Simulation summary

compound; symmetry; system; expt.; functional; cell volume per atom [Å^3/atom]
monoclinic Sn₄S₅Se₂Te; Cm, monoclinic; +0.75% equibiaxial strain in (001); -; r²SCAN; 26.3
trigonal Ga₂NCl; P3m1, trigonal; -; -; rVV10; 20.0
FeSb2; Pnnm; -; volume = 20.32 Å³/atom (diffraction); GGA-PBEsol; 20.8
orthorhombic InGaTe₂; I222, orthorhombic; -; -; PBE+rVV10L; 29.8
tetragonal NaAgSe; P4/nmm, tetragonal; +0.75% equibiaxial strain in (001); -; PBE+D3(BJ); 21.1
orthorhombic Ir₃Ni₅; Cmm2, orthorhombic; -; -; PET-OMat-S (machine-learned potential); 12.3
orthorhombic silver(I) nitrite; Imm2, orthorhombic; under uniaxial strain of +1.2% in the [100] direction; unstrained AgNO2 (Imm2): volume = 14.10 Å³/atom (diffraction); rev-vdW-DF2; 13.5
tetragonal InAgO; P4/mmm, tetragonal; -; -; r2SCAN+rVV10; 17.1
Fe2CoNi; P4/mmm; -; -; EAM (force field); 11.4
YIn2AlN4; I-4m2; -; -; PET-MAD-S 1.6 (machine-learned potential); 12.2
Si3Fe; Fm-3m; -; -; AM05; 11.9
ScF3; Pm-3m; -; volume = 16.15 Å³/atom (300 K, diffraction); GGA-PBE; 16.7